Computed values

Ni2SSe2 [No. 166], at 1.5 GPa by r2SCAN+rVV10 -> volumetric change -1.917 %
Cu2V2Se3S3 [Pm] by rev-vdW-DF2 -> density of states within about 0.2 eV of the Fermi energy 0.600 states/eV per atom
PbZrO3 [No. 38], +0.75% uniaxial strain along [001] by HSE06 hybrid DFT -> average electron effective mass 0.35 m_e
MgVO3 [No. 148], spins ferromagnetic by HSE06 hybrid DFT -> atomic volume 9.9 Å3/atom [experimental value: MgVO3 (Cmmm): volume = 13.88 Å³/atom (diffraction)]
NbWCo10 [No. 149] by SevenNet-0 (machine-learned potential) -> incompressibility 218 GPa
La6FeBi2 [No. 189] by HSE06 hybrid DFT (remark: doubtful) -> atomic volume 34.1 Å3/atom
CrCu2ZnN [No. 123], -4.5% biaxial strain in the (001) plane by r2SCAN meta-GGA (remark: doubtful) -> atomic volume 11.3 Å3/atom
gamma′-Co4N, +2.25% biaxial strain in the (001) plane, other dimensions held by DFT (PBEsol) -> mean NN distance 2.016 Å, shortest Co nearest-neighbour distance 1.841 Å, first-shell Co bond distance (max.) 2.663 Å
BaGe3O4 [No. 190] by PET-OMat-S (machine-learned potential) -> atomic volume 17.7 Å3/atom
PdCu2F5 [No. 12] by vdW-DF-cx -> computed electronic band gap 0.00 eV
Lu6O3N2 [No. 12], -1.5% biaxial strain in the (100) plane by r2SCAN meta-GGA -> density of states within about 0.4 eV of the Fermi energy 0.320 states/eV per atom, mean in-plane stress (negative in compression) -4.943 GPa
Fe5CoPt6 [No. 71] by DFT (PBEsol) -> net magnetization 1.53 μB/atom
TaV2C2 [No. 166], -0.8% biaxial strain in the (11-20) plane by DFT (PBEsol) -> computed electronic band gap 0.00 eV
CsRbO2 [No. 39], C2 order with 50% unlike pairs by r2SCAN meta-GGA -> atomic volume 24.2 Å3/atom
InAlPSb [No. 11], +2% biaxial strain in the (001) plane, other dimensions held by DFT-LDA -> density of states within about 0.2 eV of the Fermi energy 0.350 states/eV per atom
alpha-PbO, +1% uniaxial strain along [100] by GLLB-SC -> computed direct gap E_g,dir 3.748 eV [experimental value: unstrained PbO (P4/nmm): smallest direct gap = 2.84 eV (300 K, optical absorption)]
NiPtIr12 [No. 2] by r2SCAN+rVV10 -> density of states within about 0.4 eV of the Fermi energy 1.020 states/eV per atom
Pt2CuZn [I4/mmm] by PET-OMAD-S (machine-learned potential) -> G_Hill 62.67 GPa, Young's modulus (Voigt–Reuss–Hill average) 169.8 GPa, C11 271.9 GPa, C12 152.2 GPa, C13 174.3 GPa, C33 216.9 GPa
Ba2IrNiCd4 [No. 38] by SevenNet-l3i5 (machine-learned potential) -> atomic volume 26.5 Å3/atom
CrCo4 [I4/m] by MEAM (force field) -> C44 75.54 GPa, Poisson's ratio (Voigt–Reuss–Hill average) 0.348, longitudinal wave speed c_L in a polycrystal 5.706 km s⁻¹, aggregate shear-wave velocity V_S 2.752 km s⁻¹, θ_D^el 412.6 K
TaNi2Mo8 [C2/m] by DFT (PBEsol) (remark: without LO-TO splitting) -> highest phonon wavenumber at q = 0 (without LO–TO splitting) 243 cm-1
LaTaN2O [No. 69] by HSE06 hybrid DFT -> computed electronic band gap 1.64 eV [experimental value: LaTaN2O (monoclinic perovskite, C2/m): band gap = 1.95 eV (powder, UV-vis diffuse reflectance)]
W4Se5O3 [No. 8] by PET-MAD-S 1.6+D3(BJ) (machine-learned potential) -> G_Hill 30.74 GPa, Young's modulus (Voigt–Reuss–Hill average) 76.75 GPa, Poisson's ratio (Voigt–Reuss–Hill average) 0.248
weberite-type Gd3NbO7 [No. 20] by DFT (PBEsol) -> lattice constant a 7.548 Å, cell parameter along the b axis 10.55 Å, lattice parameter c 7.478 Å, theoretical density 7.548 g/cm^3, mean NN distance 2.102 Å, shortest Gd nearest-neighbour distance 2.232 Å
Ba2Cu2Cd2Te5 [P1], at 1 GPa by HSE06 hybrid DFT -> atomic volume 31.2 Å3/atom
Ag2CdSiSSe3 [No. 8] by DFT-LDA -> computed electronic band gap 0.39 eV
ScGe2BiTe5 [No. 160] by rev-vdW-DF2 -> atomic volume 30.3 Å3/atom
NiCo2Cu2Al [No. 44], on the lattice of IrCo2Cu2Al by DFT (PBEsol) -> density of states within about 0.2 eV of the Fermi energy 0.901 states/eV per atom, spin polarisation near the Fermi level -52.71 %, largest atomic spin magnetic moment 1.528 μ_B
FeNiCu2 [No. 119], on the lattice of FePtCu2 by HSE06 hybrid DFT -> computed electronic band gap 0.00 eV
YbZnSbF [No. 129], on the lattice of EuZnSbF by HSE06 hybrid DFT (remark: 4f levels left out) -> computed direct gap E_g,dir 0.866 eV, median optical transition energy 4.151 eV
BiSbS3 [No. 9] by DFT (PBEsol) -> atomic volume 24.1 Å3/atom
HfPtSnS6 [No. 8] by rev-vdW-DF2 -> hole effective mass (harmonic mean over directions) 0.741 m_e